1. W2MoSi6 (C222, orthorhombic), +2.4% biaxial strain parallel to (100): DFT-PBE volume 14.2 Å³ per atom
2. CrAl2N3 (Pmmn), on the lattice of TiAl2N3: DFT-r2SCAN largest spin moment on one atom 2.842 μB
3. ScIn2AlN4 (Fmmm): PET-OMat-S (machine-learned potential) volume 11.6 Å³ per atom
4. wurtzite CuI (P63mc, hexagonal): DFT-PBE volume 28.1 Å³ per atom [measured: volume 28.51 Å³/atom (diffraction)]
5. SnGeTe2 (Cm, monoclinic): DFT-PBE volume 30.7 Å³ per atom
6. Sn3N4 (P63): DFT-PBEsol formation energy 0.19 eV per atom
7. RhCu2Al6 (C2/m, monoclinic): DFT-PBEsol density of states within about 0.2 eV of the Fermi level 0.289 states/eV per atom
8. TaWS3Te (P3m1, trigonal): optB88-vdW volume 21.0 Å³ per atom
9. YScInN3 (Cmcm, orthorhombic): DFT-PBE formation energy -1.06 eV per atom
10. α-cristobalite SiO2 (P41212, tetragonal): Tersoff (force field) lowest optical phonon at the zone centre (negative if imaginary) 10.99 cm⁻¹
11. Ni2AuIn3 (Cmmm, orthorhombic), +2% [010] uniaxial strain: DFT-PBE volume 19.5 Å³ per atom
12. Mg2Zn2SeTe3 (Fmm2, orthorhombic): PET-OMAD-S (machine-learned potential) bulk modulus 43 GPa
13. Y6InAlN8 (P-42m, tetragonal): DFT (LDA) (remark: doubtful: it includes the strain energy of another functional's geometry) formation energy -1.52 eV per atom
14. Cs4CdNi3F12 (R-3m, rhombohedral), +1.2% biaxial strain parallel to (0001): DFT-r2SCAN strain normal to the (0001) plane -0.866 %
15. GeSi3 (P21/m, monoclinic), at p = 1.5 GPa: GFN1-xTB (tight binding) lowest optical phonon at the zone centre (negative if imaginary) 48.62 cm⁻¹
16. VSeTe, two-dimensional crystal: DFT-r2SCAN density of states within about 0.2 eV of the Fermi level 0.336 states/eV per atom, spin polarisation near the Fermi level 26.50 %, largest spin moment on one atom 1.308 μB